DFT results

## SnO in Pca2₁
SCAN+rVV10 results
CBM effective mass: 0.48 m₀

## Sr₂NiO₂Cl₂ in I4/mmm, antiferromagnetic order between adjacent (101) planes
GGA-PBEsol results
magnetic moment: 0.00 μ_B/atom

## Al₅P₄Sb in R3m
r2SCAN+D3(BJ) results
remark: doubtful: it includes the strain energy of another functional's geometry
formation energy: -0.56 eV atom⁻¹

## Ba2MnTeO6 in I4/mmm
r²SCAN results
remark: not the ground state
largest on-site spin moment: 4.356 μ_B
experimental value: Ba2MnTeO6 (Fm-3m): ordered moment = 4.34 μB (for Mn, 2.1 K, neutron powder diffraction)

## LaGaB2O6 in R-3, on the lattice of YGaB2O6
SevenNet-0 (machine-learned potential) results
single-crystal elastic constant C44: 50.44 GPa
VRH Poisson's ratio: 0.358
polycrystalline P-wave velocity: 6.980 km s⁻¹
transverse elastic wave velocity in the polycrystal: 3.283 km s⁻¹
Debye characteristic temperature from elastic data: 503.2 K

## GeCl₂F₃I in Cmce
r2SCAN+D3(BJ) results
mean atomic volume: 22.9 Å³/atom

## Cd₂Mn₂SeTe₃ in P3m1, lattice parameters set to Cd₂Zn₂SeTe₃ values
LDA results
magnetic moment: 1.24 μ_B/atom

## PbMgSe₂ in P4/mmm
HSE results
near-Fermi-level density of states (DOS, window half-width ≈ 0.2 eV): 0.187 states/eV per atom

## NS in P2₁/c
rev-vdW-DF2 results
mean atomic volume: 16.0 Å³/atom

## YFeB in P4/nmm, at a pressure of 8 GPa
PET-OMat-S (machine-learned potential) results
remark: doubtful: it relaxed to a cell whose proportions differ from the given one's by over 8%
mean atomic volume: 14.5 Å³/atom

## C₅H₁₀CdN₄O₄S₂ in P2₁2₁2₁, at a pressure of 6 GPa
HSE06+D3(BJ) results
calculated minimum vertical band gap: 5.289 eV

## Hf₄Ru₅In in P4/mmm
r²SCAN results
mean atomic volume: 16.8 Å³/atom

## BiI in F-43m
r2SCAN+D3(BJ) results
density: 5.393 g/cm^3
mean nearest-neighbour (NN) spacing: 3.226 Å
cell length a: 7.451 Å
smallest separation between any bismuth atom and another atom: 3.226 Å

## IrPt in I4₁/amd
GGA-PBEsol results
single-crystal elastic constant C13: 254.6 GPa
single-crystal elastic constant C33: 510.9 GPa
single-crystal elastic constant C44: 176.4 GPa
VRH Poisson's ratio: 0.303
polycrystalline P-wave velocity: 4.963 km s⁻¹
transverse elastic wave velocity in the polycrystal: 2.640 km s⁻¹

## PbMgS₂ in P3m1
r²SCAN results
formation energy: -1.01 eV atom⁻¹

## ZrTiGeSi3 in C2, +1.2% uniaxial strain along [001]
GGA-PBEsol results
near-Fermi-level density of states (DOS, window half-width ≈ 0.2 eV): 0.361 states/eV per atom
strain energy: 1.809 meV per atom
uniaxial stress (+ tensile, − compressive): 3.337 GPa

## NbWS₅ in P2₁/m
GFN1-xTB (tight binding) results
near-Fermi-level density of states (DOS, window half-width ≈ 0.4 eV): 0.317 states/eV per atom

## Hf6Co4Cu5Au in Amm2, -1.6% uniaxial strain along [001]
r²SCAN results
distance from Hf to its farthest first-shell neighbor: 2.597 Å
strain averaged over the two transverse directions: 0.537 %

## Bi₂In₂Sb₂Te₉ in C2/m
r2SCAN+D3(BJ) results
mean atomic volume: 33.1 Å³/atom

## La₄CoBi₂ in I4/mmm
GGA-PBEsol results
formation energy: -0.68 eV atom⁻¹

## alpha-SnSe
DD-RSH-CAM results
calculated minimum vertical band gap: 1.219 eV
median energy of optical transitions: 3.220 eV
experimental value: smallest direct gap = 1.2 eV (orthorhombic, 300 K)

## Ti₃Mo in Cmcm
r²SCAN results
mean atomic volume: 16.5 Å³/atom

## Ru₆PtNi₂ in P-3m1
LDA results
near-Fermi-level density of states (DOS, window half-width ≈ 0.2 eV): 1.228 states/eV per atom

## SrCrFeP₂ in I-4m2
PET-OMat-S (machine-learned potential) results
Hill-averaged shear modulus GH: 39.75 GPa
aggregate Young's modulus Y (VRH): 100.6 GPa
single-crystal elastic constant C11: 133.4 GPa
single-crystal elastic constant C12: 51.82 GPa
single-crystal elastic constant C13: 51.50 GPa
single-crystal elastic constant C33: 84.59 GPa